Simulation summary

Fe<sub>2</sub>VTi in P4/mmm, substitutional Sc on the Ti site, 25% Sc doping, +1% biaxial strain in the (001) plane
functional: PBEsol
remark: doubtful
density of states within about 0.4 eV of the Fermi level: 0.851 states/eV per atom
spin polarisation near the Fermi level: 31.53 %

Sn<sub>2</sub>CdZnO<sub>6</sub> in R3
functional: PBEsol
density: 6.956 g/cm³
mean distance to the nearest neighbour: 2.065 Å
lattice constant a: 5.415 Å
lattice constant c: 14.42 Å
mean distance from Cd to its 6 nearest neighbours: 2.332 Å
mean distance from Zn to its 6 nearest neighbours: 2.172 Å

GaAlO3 in R3c, (11-20) surface, 7.4 Å film
functional: PBE
mean distance to the nearest neighbour: 1.857 Å
distance between the film's outermost nuclei: 6.939 Å
shortest distance between two atoms: 1.768 Å

ZrHf<sub>3</sub>C<sub>2</sub>Si<sub>2</sub> in Pm
functional: MACE-MPA-0 (machine-learned potential)
energy of formation: -0.4 eV per atom

Pt<sub>2</sub>Si in I4/mmm, neutral Si vacancy, 24-atom supercell, Si-rich conditions
functional: PBE
defect formation energy: 2.6 eV

monoclinic InSe in C2/m, two-dimensional structure, number of layers: 4
functional: PBE0@PBE
computed band gap: 2.5 eV
expt.: InSe (gamma, layered, R3m): optical gap 1.9 eV (few layers, 2 layers, photoluminescence)

Hg<sub>3</sub>CdMg<sub>2</sub>S<sub>6</sub> in Cm
functional: SCAN
remark: doubtful: it includes the strain energy of another functional's geometry
energy of formation: -0.8 eV per atom

Rh, (110) surface, slab thickness = 4.0 Å
functional: MEAM (force field)
surface energy: 2.8 J/m²